When a thin film exposing the (110) face of InBi (thickness ≈ 10 Å) is calculated with DFT-r2SCAN, the ionization potential is 4.31 eV.
We ran DFT-PBEsol on a thin film exposing the (001) face of PbF2 (ca. 8 Å thick, outermost lead exchanged for strontium) and found that its ionization potential is 6.30 eV.
Measurements on AlAs (F-43m) find an ionisation energy of 6 eV. When the (110) facet of AlAs (t_film = 4.1 Å) is calculated with HSEsol, the ionization potential is 6.16 eV.
When the (100) facet of Sr2HfSnO6 (I4/m) (t_film = 5.8 Å) is calculated with DFT-PBE, the ionization potential is 5.34 eV.
When the (100) surface of SiGeO4 (P21) (4.3 Å film) is calculated with DFT-PBE, the ionization potential is 7.97 eV.
We ran vdW-DF on the (11-20) facet of ordered Ga0.5Al0.5N (P3m1) (t_film = 4.7 Å) and found that its ionization potential is 5.49 eV.
When the (100) facet of SnHfO4 (Cmmm) (t_film = 6.8 Å) is calculated with LAK, the ionization potential is 8.02 eV.
When the (010) surface of SnSiO4 (Cmmm) (15.9 Å film) is calculated with DFT-PBE, the ionization potential is 7.05 eV.
In the lab, GaS (P63/mmc) shows an ionisation energy of 6.5 eV. When an ultrathin sheet of β-GaS (P63/mmc) (3-layer) is calculated with HSE06@PBE, the ionization potential is 6.26 eV.
We ran DFT (LDA) on an ultrathin sheet of ordered W0.5Mo0.5Se2 (Pmma) (layer count 1) and found that its ionization potential is 5.56 eV.
We ran DFT-PBEsol on an ultrathin sheet of Sb2Se2Te (biaxial strain ε_∥ = -1.6%) (remark: doubtful) and found that its ionization potential is 5.20 eV.
We ran HSE06@PBE on a sheet of In2SeS (P-3m1) (1 layer) (remark: doubtful) and found that its ionization potential is 6.78 eV.
We ran vdW-DF-cx on an ultrathin sheet of Sb4AsTe4Br (Cm) (layer count 1) (remark: doubtful) and found that its ionization potential is 5.27 eV.
In experiments on SnO2 (P42/mnm), the ionisation energy is 8.6 eV. When the (0001) facet of SnO2 (P3121) (t_film = 6.3 Å) is calculated with DFT-PBE, the ionization potential is 7.77 eV.
Measurements on AgBr (Fm-3m) find an ionisation energy of 6 eV (photoemission threshold). We ran DFT-PBE on the (001) facet of rock salt AgBr (t_film = 11.7 Å) and found that its ionization potential is 5.55 eV.
We ran DFT-PBEsol on the (11-20) facet of KHgAs (P63/mmc) (t_film = 4.5 Å) and found that its ionization potential is 2.78 eV.
As measured, the (10-10) surface of ZnO (P63mc) has an ionisation energy of 7.82 eV ((10-10) face). We ran DFT-PBEsol on the (10-10) facet of ZnO (t_film = 8.4 Å) and found that its ionization potential is 5.86 eV.
We ran HSE06@PBE on a sheet of W2SSe2Te (Cm) (2 layers) (remark: doubtful) and found that its ionization potential is 4.23 eV.
When an ultrathin sheet of tetradymite (Bi2Te2S) (layer count 1) is calculated with r²SCAN+D3(BJ), the ionization potential is 5.65 eV.
When the (11-20) facet of Si4C (R3m) (t_film = 3.5 Å) is calculated with DFT-PBEsol, the ionization potential is 5.03 eV.
When the (100) facet of Al2GaPAs2 (Imm2) (t_film = 5.9 Å) is calculated with DFT-PBE, the ionization potential is 5.31 eV.
We ran HSE06@PBE on the (10-10) surface of 2H-SiC (P63mc) (13.3 Å film, hydrogen-capped) and found that its ionization potential is 5.55 eV.
We ran DFT-PBE on an ultrathin sheet of ordered Sn0.5Ge0.5Se (Pmc21) (3-layer) (remark: doubtful) and found that its ionization potential is 4.73 eV.
We ran DFT-PBEsol on the (001) facet of scheelite-type LuVO4 (t_film = 5.5 Å) and found that its ionization potential is 7.42 eV.